{"compound": "B1 Fe1 O4 Pb1", "space_group": "Pnma", "method": "B3LYP", "calculated least direct gap [eV]": 3.52}
{"compound": "Cs2AgF4", "space_group": "Cmce", "method": "r2SCAN+rVV10", "lattice constant a [Å]": 14.220, "lattice constant b [Å]": 6.371, "lattice constant c [Å]": 6.370}
{"compound": "C12A7 (Ca12Al14O33)", "space_group": "I-4", "system": "structure relaxed at the r²SCAN level", "method": "an optimally tuned hybrid", "calculated band gap [eV]": 4.42, "measured": "Ca12Al14O33 (C12A7 cage structure, I-43d): optical gap = 5.0 eV (approximate value)"}
{"compound": "wurtzite-stannite Cu2CdSiS4", "method": "r2SCAN+D3", "volume [Å³/atom]": 18.8, "measured": "volume = 19.24 Å³/atom (diffraction)"}
{"compound": "tetragonal CsAuBr3 perovskite", "space_group": "I4/mmm", "method": "HSEsol", "volume [Å³/atom]": 34.0}
{"compound": "double perovskite Ba2MgWO6", "space_group": "Fm-3m", "method": "HSE06+D3", "volume [Å³/atom]": 12.9, "measured": "volume = 13.32 Å³/atom (diffraction)"}
{"compound": "Gd1 Pt1", "space_group": "Pnma", "method": "revPBE+D3", "lattice constant a [Å]": 6.918, "lattice constant b [Å]": 4.510, "lattice constant c [Å]": 5.537, "measured": "a = 7.088, b = 4.499, c = 5.591 Å (polycrystal, diffraction, on the paper's own axes)"}
{"compound": "lithium nickel phosphate (LiNiPO4)", "space_group": "Pnma", "method": "r2SCAN0", "volume [Å³/atom]": 9.6, "measured": "volume = 9.81 Å³/atom (diffraction)"}
{"compound": "calcium fluoride (CaF2)", "space_group": "Fm-3m", "method": "BLYP", "static permittivity": 8.8, "measured": "static permittivity = 6.8 (at 300 K, by the method of substitution, on single crystals)"}
{"compound": "Ag2 Ba1 S4 Sn1", "space_group": "I222", "method": "HSE06 hybrid DFT", "energy of formation [eV/atom]": -0.89}
{"compound": "HfAg", "space_group": "P4/nmm", "method": "PBE+D3", "lattice constant a [Å]": 3.404, "lattice constant c [Å]": 6.564}
{"compound": "tetragonal cesium superoxide", "method": "r2SCANh", "volume [Å³/atom]": 23.5, "measured": "volume = 24.55 Å³/atom (diffraction)"}
{"compound": "As1 Nb2 Rb3 Se11", "space_group": "Cc", "method": "r2SCANh", "calculated least direct gap [eV]": 2.10}
{"compound": "antifluorite Mg2Sn", "space_group": "Fm-3m", "method": "B3LYP", "calculated band gap [eV]": 0.55, "measured": "band gap = 0.33 eV (0 K, indirect)"}
{"compound": "alpha-Al2O3", "space_group": "R-3c", "method": "GGA-PBEsol", "energy of formation [eV/atom]": -3.11, "measured": "formation enthalpy = -1675.7 kJ/mol (rhombohedral, 298 K)"}
{"compound": "chalcopyrite copper gallium sulfide", "method": "BLYP", "isotropic shear modulus [GPa]": 34.7, "isotropic Young's modulus [GPa]": 87.8, "isotropic Poisson's ratio": 0.265, "elastic constant C11 [GPa]": 91.2, "elastic constant C12 [GPa]": 46.9, "elastic constant C13 [GPa]": 47.7}
{"compound": "cubic magnesium germanide", "method": "HSE06+D3", "volume [Å³/atom]": 20.5}
{"compound": "phosphoric acid (H3PO4)", "space_group": "P21/c", "method": "vdW-DF3-opt2", "calculated band gap [eV]": 5.82}
{"compound": "L12 PdCu3", "space_group": "Pm-3m", "method": "PBE+D3", "lattice constant a [Å]": 3.659, "measured": "a = 3.7 Å (L1_2 (AuCu3 type), composition approximate)"}
{"compound": "NdVO4", "space_group": "I41/amd", "method": "BLYP", "remark": "4f levels left out", "calculated least direct gap [eV]": 2.88, "measured": "optical gap = 3.72 eV (at room temperature, by reflectance and optical absorption, on a single crystal)"}
{"compound": "gadolinium manganite (GdMnO3)", "space_group": "Pnma", "method": "LAK", "lattice constant a [Å]": 5.915, "lattice constant b [Å]": 7.506, "lattice constant c [Å]": 5.394, "measured": "a = 5.866, b = 7.431, c = 5.318 Å (diffraction, on the paper's own axes)"}
{"compound": "wurtzite zinc oxide", "space_group": "P63mc", "method": "BLYP", "longitudinal speed of sound [km/s]": 5.83, "transverse speed of sound [km/s]": 2.93, "Debye temperature [K]": 418, "measured": "longitudinal speed of sound = 6.4 km/s (zincite), transverse speed of sound = 2.72 km/s, Debye temperature = 414 K (calorimetric, T→0 limit from published cryogenic heat capacities)"}
{"compound": "RuO2", "space_group": "P42/mnm", "method": "GGA-PBEsol", "lattice constant a [Å]": 4.465, "lattice constant c [Å]": 3.093, "measured": "a = 4.491, c = 3.107 Å (295 K, powder X-ray diffraction)"}
{"compound": "cubanite (CuFe2S3)", "method": "vdW-DF2", "spin moment of Fe [μB]": 2.91, "measured": "ordered moment = 3.2 μB (for Fe, roughly)"}